DFT results

When Cs2Rb2AuBr3 (Cmmm, No. 65) is calculated with r2SCAN, the volume is 45 Å³/atom.
We ran r2SCAN on Ga2Al2N3P (Cmm2, No. 35) (remark: without LO-TO splitting) and found that its highest zone-center phonon is 609 cm-1.
We ran PET-MAD-S 1.6 (machine-learned potential) on In3GaAs4 (Pmm2, No. 25) and found that its mean lattice thermal conductivity at 300 K is 15.22 W/(m K) and its mean lattice thermal conductivity at 300 K with a single isotope of each element is 15.26 W/(m K). In experiments on Ga0.25In0.75As (alloy, F-43m), the thermal conductivity is 0.08 W/(cm K), or 8 W/(m K) (polycrystal, 300 K).
We ran PBEsol on CaLaS2F (P4/nmm, No. 129) (remark: doubtful: the gap is so narrow that the bands may be crossed or inverted) and found that its calculated band gap is 0.0 eV.
We ran r2SCAN on SrCuLaSe3 (P21/m) and found that its lowest optical phonon at the zone centre (negative if imaginary) is 43.35 cm⁻¹, its mean lattice thermal conductivity at 300 K is 1.061 W/(m K) and its mean lattice thermal conductivity at 300 K with a single isotope of each element is 1.066 W/(m K).
We ran OFR2 on MoAl (P4/nmm, No. 129) and found that its density of states within about 0.2 eV of the Fermi level is 0.479 states/eV per atom and its mean Fermi velocity is 4.620 10⁵ m/s.
We ran rVV10 on ZnN2F2 (C2/m, No. 12) (at 1 GPa) (remark: doubtful: the cell may not be fully relaxed; without LO-TO splitting) and found that its highest zone-center phonon is 2322 cm-1.
We ran PET-OMat-S (machine-learned potential) on B3AlP3As (Pmm2, No. 25) (remark: without LO-TO splitting) and found that its highest zone-center phonon is 737 cm-1.
We ran LDA on Cd2ZnSeTe2 (I-4m2) (+3.6% shear strain between [001] and [100]) and found that its calculated smallest direct gap is 0.482 eV.
We ran LDA on TaRuCoAl (P4mm, No. 99) and found that its volume is 13 Å³/atom.
When HfTeF2 (R3m, No. 160) is calculated with PBEsol, the lowest optical phonon at the zone centre (negative if imaginary) is 126.4 cm⁻¹, the mean electronic relative permittivity is 8.921 and the long-wavelength refractive index (mean over directions) is 2.987.
We ran PBEsol on Ag2TlInI4 (P2/m) and found that its formation energy is -0.5 eV/atom.
When Nb2ZnC (P63/mmc) (+2% biaxial strain in the (10-10) plane) is calculated with r2SCAN, the lowest optical phonon at the zone centre (negative if imaginary) is 63.73 cm⁻¹.
We ran r2SCAN on La2CuZnN (P4/mmm, No. 123) and found that its volume is 21 Å³/atom.
We ran r2SCAN on HfLiZn (P-6m2, No. 187) and found that its formation energy is 0.0 eV/atom.
We ran PET-OMAD-S (machine-learned potential) on Al6PAs5 (C222, No. 21) and found that its lowest optical phonon at the zone centre (negative if imaginary) is 84.93 cm⁻¹, its mean lattice thermal conductivity at 300 K is 38.03 W/(m K) and its mean lattice thermal conductivity at 300 K with a single isotope of each element is 38.03 W/(m K).
When AlIn3P4 (Cm) is calculated with PET-OMAD-S (machine-learned potential), the volume is 24 Å³/atom.
We ran PET-MAD-S 1.6 (machine-learned potential) on BaPdLi2 (R-3m, No. 166) (constrained to the BaPdAg2 lattice) (remark: without LO-TO splitting) and found that its highest zone-center phonon is 347 cm-1.
When Sr3Co2O6 (I4/mmm) is calculated with BEEF-vdW, the magnetic moment is 0.5 μB/atom. Experiment gives Sr3Co2O6 (R-3c) a saturation moment per atom of 0.4091 μB (powder, in a saturating field, SQUID magnetometry).
When TiSn2S3Se3 (P3m1, No. 156) is calculated with rev-vdW-DF2, the calculated band gap is 0.2 eV.
When ScGaN2 (Pmm2, No. 25) (constrained to the ScInN2 lattice) is calculated with HSE06, the calculated smallest direct gap is 1.793 eV.
We ran TM on SrMg2Sn2 (I4/mmm, No. 139) and found that its density of states within about 0.2 eV of the Fermi level is 0.385 states/eV per atom.
We ran r2SCAN on Al2PAs (Pmc21) (on the lattice of Al2PSb) and found that its mean distance to the nearest neighbour is 2.493 Å and its mean distance from the As site to its 4 nearest neighbours is 2.556 Å.
We ran HSE12 on A7 Sb ((11-20) biaxial strain, ε = +1%) and found that its lowest optical phonon at the zone centre (negative if imaginary) is 135.2 cm⁻¹.
We ran HSE06 on GaAl4PSb4 (R3m) and found that its formation energy is -0.3 eV/atom.
When Lu3ScIn4 (I4/mmm, No. 139) is calculated with HSE06, the volume is 24 Å³/atom.
We ran HSE06 on LaAlTa2O8 (Imm2, No. 44) and found that its transverse speed of sound in a polycrystal is 2.728 km/s and its elastic Debye temperature is 387.4 K.
When Ca3Sn (Pm-3m, No. 221) is calculated with LDA, the density of states within about 0.2 eV of the Fermi level is 0.644 states/eV per atom.
When RbKAu2SeS (Amm2, No. 38) ((001) biaxial strain, ε = +0.5%) is calculated with PBEsol, the volume is 30 Å³/atom.
When CrAl2Ga2 (Fmmm, No. 69) is calculated with HSE06, the shear modulus (Hill average) is 75.69 GPa, the Young's modulus (Hill average) is 181.8 GPa, the highest zone-centre vibration of the computed cell is 433.9 cm⁻¹, the Poisson's ratio (Hill average) is 0.201, the longitudinal speed of sound in a polycrystal is 6.617 km/s and the transverse speed of sound in a polycrystal is 4.048 km/s.
We ran evGW@r2SCAN on ScHOSe (P21/m, No. 11) and found that its calculated band gap is 3.6 eV.
When BaZnGaSi2 (I-4m2, No. 119) is calculated with PBEsol, the lowest optical phonon at the zone centre (negative if imaginary) is 106.6 cm⁻¹, the resistivity from phonons at 300 K (in the basal plane) is 12.37 μΩ cm, the resistivity from phonons at 300 K (along c) is 51.90 μΩ cm, the electron-phonon coupling constant λ is 0.280 and the electrons' mean free path at 300 K is 13.86 nm.